Simulation summary

- trigonal GaN6Sc5 [#156], constrained to the In5GaN6 lattice: DFT-HSE06 computed energy band gap 3.25 eV
- trigonal manganese(II) iodide [#164], external pressure of 8 GPa: DFT-HSE06 (remark: not the ground state) computed energy band gap 2.21 eV [expt.: MnI2 (P-3m1): band gap 4.4 eV (film, 1 layer, scanning tunnelling microscopy and spectroscopy)]